When indium(II) telluride(101) surface [I4/mcm] (slab thickness = 5.4 Å) is calculated with DFT (PBEsol), the theoretical direct gap Eg,dir is 0.527 eV. Experimentally, bulk InTe (tetragonal TlSe-type, I4/mcm) has a band gap of 0.4 eV (77 K, scanning tunnelling spectroscopy).
When cristobalite-type germanium(IV) oxide [P4_12_12] is calculated with PBEsol+D3(BJ), the theoretical direct gap Eg,dir is 3.195 eV. When GeO2 (rutile, P42/mnm) is measured, the band gap is 4.6 eV.
When GeSiO4 [P-421m] is calculated with DFT (PBE), the theoretical direct gap Eg,dir is 2.631 eV.
When BeGeAs2(11-20) surface [R3m] (slab thickness = 9.7 Å) is calculated with DFT (PBEsol), the theoretical direct gap Eg,dir is 0.232 eV.
We ran DFT (PBE) on AgLiS [Cmcm] and found that its theoretical direct gap Eg,dir is 2.266 eV.
When a two-dimensional crystal of BiSbSeTe2 [R3m] (2L) is calculated with HSE06@PBE, the theoretical direct gap Eg,dir is 0.726 eV.
When Al3P2As(100) surface [I-4m2] (slab thickness = 7.9 Å) is calculated with HSE06@PBE, the theoretical direct gap Eg,dir is 2.443 eV.
When YTlBr4(010) surface [Cmmm] (slab thickness = 20.9 Å) is calculated with DFT (PBE), the theoretical direct gap Eg,dir is 2.845 eV.